crystal  symmetry  system  theory  result  lab value
Ba2CaB6O12  R-3, No. 148  -  DFT-r2SCAN  volume 12.5 Å³ per atom  volume = 12.48 Å³/atom (diffraction)
Sr2ZrCl8  P21/c  -  r2SCAN+rVV10  ΔH_f -2.54 eV/atom  -
RbBi3O4F2  Amm2, No. 38  -  DFT-HSE06  computed minimum direct band gap 3.94 eV  -
Zr4FeOsB4  Pmm2, No. 25  -  DFT-PBE  magnetic moment 0.03 μ_B/atom  -
CsMgNbO4  F-43m, No. 216  -  GW (G0W0@r2SCAN)  computed bandgap 6.57 eV  -
CsVH3  P4/mmm, No. 123  -  r2SCAN+rVV10  volume 16.3 Å³ per atom  -
Y3RhAl5  P-62m, No. 189  -  DFT-r2SCAN  density 4.54 g cm⁻³; decomposition energy ΔE_d (compound minus competing phases) 1 meV/atom; cohesive energy E_c 4.69 eV/atom; density of states at the Fermi level 0.35 per eV per atom  -
MnPdGe  Ima2, No. 46  -  DFT-r2SCAN  density 8.43 g cm⁻³; decomposition energy ΔE_d (compound minus competing phases) -30 meV/atom; cohesive energy E_c 4.14 eV/atom; density of states at the Fermi level 0.31 per eV per atom  -
Dy3O4I  Cmcm  -  DFT-PBE  volume 18.1 Å³ per atom  -
Cs4Na12Ba  P-6m2, No. 187  -  DFT-r2SCAN  density 1.68 g cm⁻³; cohesive energy E_c 1.01 eV/atom; density of states at the Fermi level 0.711 per eV per atom  -
Li3AgGe  R3m, No. 160  -  r2SCAN+rVV10  magnetic moment 0.00 μ_B/atom  -
BaSr2WO6  R3, No. 146  -  DFT-r2SCAN  magnetic moment 0.00 μ_B/atom  -
vacancy-ordered double perovskite rubidium hexachlorotellurate(IV)  -  -  DFT-r2SCAN  computed bandgap 2.77 eV  optical gap = 2.38 eV (300 K, diffuse reflectance)
hexagonal cadmium(II) telluride  -  -  DFT-PBE  density 5.50 g cm⁻³; decomposition energy ΔE_d (compound minus competing phases) 3 meV/atom; cohesive energy E_c 2.04 eV/atom  density = 5.9 g/cm³ (wurtzite, 300 K); CdTe (F-43m): cohesive energy = 2.06 eV per atom (heats of formation)
NaV2F5  Imm2, No. 44  -  DFT-HSE06  HSE06 band gap 3.13 eV  -
CoMnF6  P312  -  r2SCAN+U  volume 11.2 Å³ per atom  -
SrMn2O4  I41/a  -  r2SCAN+U+rVV10  density 4.99 g cm⁻³  -
Zr2TcCo  Fm-3m, No. 225  -  DFT-r2SCAN  volume 17.1 Å³ per atom  -
CaSiN2 (calcium silicon nitride)  Pna21, No. 33  -  DFT-HSE06  magnetic moment 0.00 μ_B/atom  -
Ir2VGa  Fm-3m, No. 225  -  DFT-r2SCAN  density 14.97 g cm⁻³; decomposition energy ΔE_d (compound minus competing phases) 103 meV/atom; cohesive energy E_c 5.90 eV/atom; density of states at the Fermi level 0.54 per eV per atom  -
BaTb2NiO5  Immm, No. 71  -  r2SCAN+rVV10  density 8.07 g cm⁻³; decomposition energy ΔE_d (compound minus competing phases) -3 meV/atom  -
Ac2CoMnO6  Fm-3m, No. 225  double counting: following, kelvin: 600  PBEsol+DMFT at 600 K, paramagnetic  DMFT bandgap E_g in the PM phase 2.5 eV; largest long-time local moment (z component, paramagnetic DMFT) 3.0 Bohr magnetons; maximum DMFT instantaneous local moment √⟨m_z²⟩ 3.17 Bohr magnetons  -
Au2HgIn3  Pn-3m, No. 224  -  DFT-r2SCAN  density 11.01 g cm⁻³; decomposition energy ΔE_d (compound minus competing phases) 21 meV/atom; cohesive energy E_c 2.65 eV/atom; density of states at the Fermi level 0.32 per eV per atom  -
ilmenite-type MgMnO3  -  -  r2SCAN+U  shear modulus G 103 GPa; modulus of elasticity 260 GPa  -